crystal & space group & system & experiment & functional & remark & result \\
\hline
cubic AlP & - & - & - & PBEsol & - & volume 20 A^3/atom \\
Heusler TiCo$_{2}$Sn & - & - & volume = 13.91 Å³/atom (diffraction) & PBEsol & - & volume 14 A^3/atom \\
Co2 Fe1 Ni1 & P4/mmm, no. 123 & (100)-plane biaxial strain: +0.5% & - & PET-OMat-S (machine-learned potential) & - & strain energy per atom 0.360 meV atom⁻¹; mean biaxial stress (tension positive) 0.953 GPa \\
zinc-blende BN & - & - & BN (hexagonal (layered), P63/mmc): smallest direct gap = 6.42 eV (film, 300 K, photocurrent excitation spectroscopy) & GW (G0W0 from LDA) & - & computed lowest direct bandgap 10.91 eV \\
Co1 Mo1 Ti1 & Amm2, no. 38 & - & - & PBE & - & formation energy -0.1 eV per atom \\
Co2 Ni1 Ru1 Si8 & R3m, no. 160 & - & - & PBE & - & DOS near E$_{F}$ (about ±0.4 eV) 0.324 states/eV per atom \\
CdAs & P63/mmc & - & - & PET-OMAD-S (machine-learned potential) & - & shear modulus (VRH average) 12.69 GPa; VRH Young's modulus 35.86 GPa; energy relative to the Pbca phase 207.7 meV atom⁻¹ \\
wurtzite ZnS & P6$_{3}$mc, no. 186 & uniaxial strain ∥ [0001]: +2.25% & unstrained ZnS (F-43m): highest zone-centre phonon = 277.5 cm⁻¹ (16 K, Raman scattering) & LDA & without LO-TO splitting & top zone-centre optical mode 338 cm^-1 \\
Al1 Co2 Ta1 & P4/mmm, no. 123 & AFM, alternating (110) planes & - & PBEsol & - & D$_{calc}$ 10.66 g/cm3; mean NN distance 2.545 Å \\
Al1 B1 N2 & P3m1, no. 156 & (0001)-plane biaxial strain: -1.6% & - & PBEsol & - & static k value 10 \\
Hf1 O2 & Pbca, no. 61 & - & volume = 11.04 Å³/atom (diffraction) & SevenNet-0 (machine-learned potential) & - & volume 12 A^3/atom \\
ordered W$_{0.5}$Mo$_{0.5}$CO & Cm, no. 8 & - & - & PBE+D3(BJ) & - & DOS near E$_{F}$ (about ±0.2 eV) 0.295 states/eV per atom \\